Calculated properties

crystal  symmetry  functional  volume [Å³ per atom]  expt.
Al6ZnAs4Se4  I-42m  r2SCAN+rVV10  23.2  -
CaScHf3N5  R3m  DFT-r2SCAN  12.1  -
alpha-PtO2  P-3m1  r2SCAN+rVV10  11.3  -
rutile GeO2  P42/mnm  r2SCAN+rVV10  9.2  volume 9.21 Å³/atom (diffraction)
Ti2InN  R-3m  DFT-r2SCAN  14.6  -
Co9S4  I4/m  DFT-r2SCAN  12.9  -
TlCoTe2  P-3m1  r2SCAN+rVV10  25.2  -
Li2Cs2SeS  C2/m  DFT-HSE06  30.7  -
RhCdSn  F-43m  DFT-r2SCAN  20.8  -
AlScBeO4  Pnma  DFT-r2SCAN  9.3  -
SnPt35S36  Pmm2  HSEsol  18.3  -
Ti2Bi2O7  Cc  DFT-r2SCAN  13.0  -
NbVB2  Cmcm  DFT-r2SCAN  10.2  -
Re2Zn5N8  I-4m2  DFT-HSE06  12.9  -
Heusler SnPd2Sc  Fm-3m  DFT-r2SCAN  17.5  volume 17.19 Å³/atom (diffraction)
Bi2SCl4  I4/mcm  r2SCAN+D4  28.5  -
SbAs3O6  P21  r2SCAN+rVV10  15.7  -
Ca4Ir7As6  Im-3m  DFT-r2SCAN  17.1  -
Sn7PbZn16Si8P32  I-4  r2SCANh  20.7  -
Al3ScC3  R3m  DFT-r2SCAN  11.7  Al3ScC3 (P63/mmc): volume 11.68 Å³/atom (diffraction)
HfCu2O4  I41/a  r2SCAN+U  10.1  -
Ti3Ga2O8  R-3m  DFT-r2SCAN  12.4  -
Pt3Pd3GeSb2  P-62m  DFT (LDA)  16.3  -
Lu2C  P-3m1  r2SCAN+D4  20.6  -
CdPbBr4  P2/c  r2SCAN+rVV10  30.7  -
Cu3IrNi4Co4  P-3m1  DFT-r2SCAN  11.2  -
SnBa3Te5  P63  r2SCAN+rVV10  38.1  -
Ba2CaCu2Si2  P-3m1  r2SCAN+rVV10  28.4  -
Ti2AsSe2  R-3m  DFT-r2SCAN  20.8  -
NaSbO2(OH)2  C2/c  r2SCAN+rVV10  10.8  -
Ta2Si3As  Pmma  DFT-r2SCAN  17.2  -
NiMgAs  Pnma  r2SCAN+rVV10  14.8  -